Computed values

Sc5YN6 [Pmmm] by TASK (remark: doubtful) -> conduction-band effective mass 0.27 m_0
ZnScPO [R-3m] by MACE-MPA-0+D3(BJ) (machine-learned potential) -> frequency of the lowest Γ-point optical mode (negative values denote imaginary frequencies) 105.0 1/cm
W<sub>2</sub>BiCuO<sub>8</sub> [P1] by PBEsol -> lattice constant a 5.009 Å, unit-cell parameter b 6.022 Å, cell parameter along the c axis 6.166 Å, crystallographic density D<sub>x</sub> 8.017 g/cm³, ⟨d<sub>NN</sub>⟩ 1.871 Å; vs observed: a = 6.074, b = 6.083, c = 5.006 Å (crystal structure determination, on the paper's own axes)
TaTiNb4Si4 [P4/m], -0.5% biaxial strain in the (001) plane by r2SCAN -> frequency of the lowest Γ-point optical mode (negative values denote imaginary frequencies) 112.5 1/cm
IrV<sub>2</sub>C [R3m] by PBEsol -> Debye temperature from elastic constants 556.0 K
CdGaSbSe [R3m] by r²SCAN0 -> theoretical bandgap 1.72 eV
C40 VSi<sub>2</sub>, (11-20) plane strained biaxially by +1% by MS0 -> D(E) averaged from about 0.2 eV below to about 0.2 eV above E<sub>F</sub> 0.541 states/eV per atom, strain energy E<sub>s</sub> 3.963 meV per atom, average in-plane stress (σ<sub>xx</sub> + σ<sub>yy</sub>)/2 (tensile > 0) 4.661 GPa
Mg<sub>2</sub>LiNaI<sub>6</sub> [Cm] by PET-MAD-S 1.6 (machine-learned potential) -> frequency of the lowest Γ-point optical mode (negative values denote imaginary frequencies) 27.79 1/cm
CuAuSc [Cmcm] by HSE06 (remark: doubtful: it includes the strain energy of another functional's geometry) -> formation energy from the elements -0.56 eV/atom
Os<sub>2</sub>S<sub>5</sub> [C2/m] by PBEsol -> G<sub>VRH</sub> 29.79 GPa, modulus of elasticity (Hill average) 74.71 GPa, polycrystalline Poisson's ratio ν (Hill average) 0.254, polycrystalline longitudinal sound velocity 3.725 km s⁻¹, shear sound speed (polycrystalline) 2.139 km s⁻¹, Debye temperature from elastic constants 261.9 K
MoTiCAs [P6<sub>3</sub>mc] by HSE06 -> frequency of the lowest Γ-point optical mode (negative values denote imaginary frequencies) 113.4 1/cm
Cu<sub>3</sub>PtRh<sub>2</sub> [Amm2] by r2SCAN (remark: without LO-TO splitting) -> maximum zone-center phonon frequency (no LO-TO splitting) 238 1/cm